Volume, by material and method

Ca2Al2Sn2O9 (Pbcn): calculated: DFT-HSE06 12.3 Å³/atom; r2SCAN+rVV10 12.18 Å³/atom; DFT-r2SCAN 12.3 Å³/atom | experiment: 12.25 Å³/atom (293 K, diffraction)
Sr2Ta2O7 (Cmc21): calculated: DFT-PBEsol 13.94 Å³/atom; DFT-r2SCAN 14 Å³/atom; r2SCAN+rVV10 13.8 Å³/atom | experiment: 13.84 Å³/atom (diffraction)
LiO2 (Pnnm): calculated: a learned potential, on a structure that the potential relaxed and DFT didn't, by a learned potential, on a structure that it relaxed and DFT didn't 9.09 Å³/atom | experiment: 9.61 Å³/atom (diffraction)
Cs2ZnGe3Se8 (P212121): calculated: DFT-PBEsol 29.84 Å³/atom; DFT-r2SCAN 31.75 Å³/atom; DFT-HSE06 33.45 Å³/atom | experiment: 30.14 Å³/atom (293 K, diffraction)
defect chalcopyrite HgAl2Se4 (I-4): calculated: DFT-r2SCAN 26.09 Å³/atom; DFT-PBE 26.86 Å³/atom; DFT-PBEsol 25.34 Å³/atom | experiment: 24.99 Å³/atom (diffraction)
NbAs (I41md): calculated: DFT (LDA) 16.89 Å³/atom; AM05 17.25 Å³/atom; rVV10 18.24 Å³/atom | experiment: 17.39 Å³/atom (diffraction)
Nd5Co19B6 (P6/mmm): calculated: DFT-PBE 12.5 Å³/atom; DFT-r2SCAN 12.46 Å³/atom | experiment: 12.66 Å³/atom (diffraction)
Gd2O2Te (I4/mmm): calculated: DFT-PBE 20.08 Å³/atom; DFT-r2SCAN 19.82 Å³/atom; DFT-PBEsol 19.17 Å³/atom | experiment: 19.67 Å³/atom (diffraction)
C2H6N4S (P-1): calculated: r2SCAN+rVV10 10.36 Å³/atom | experiment: 10.90 Å³/atom (100 K, diffraction)
Ba2FeWO6 (I4/mmm): calculated: r2SCAN+U 13.63 Å³/atom; PBE+U 14.12 Å³/atom | experiment: 13.38 Å³/atom (diffraction)
V2O5 (Pmmn): calculated: PBE0 13.78 Å³/atom; DFT-HSE06 13.82 Å³/atom; DFT-PBE 14.37 Å³/atom | experiment: 12.91 Å³/atom (diffraction); 12.80 Å³/atom (292 K, diffraction); 12.65 Å³/atom (diffraction)
SmPd2Al3 (P6/mmm): calculated: DFT-PBE 18.11 Å³/atom; DFT (LDA) 17.04 Å³/atom; DFT-r2SCAN 17.79 Å³/atom | experiment: 17.76 Å³/atom (diffraction)
(C3H5ON2)(NO3) (Cc): calculated: r2SCAN+rVV10 8.95 Å³/atom; PET-MAD-S 1.6+D3(BJ) (machine-learned potential) 9.107 Å³/atom; r2SCAN+D3(BJ) 9.129 Å³/atom | experiment: 9.47 Å³/atom (173 K, diffraction)
C6N3S2F4 (C2/c): calculated: r2SCAN+rVV10 12.63 Å³/atom | experiment: 13.14 Å³/atom (90 K, diffraction)
Na3Li3Sc2F12 (Ia-3d): calculated: DFT-r2SCAN 12.16 Å³/atom | experiment: 12.52 Å³/atom (diffraction)
C6H15Cu6NS5 (P-1): calculated: r2SCAN+rVV10 11.39 Å³/atom | experiment: 12.21 Å³/atom (293 K, diffraction)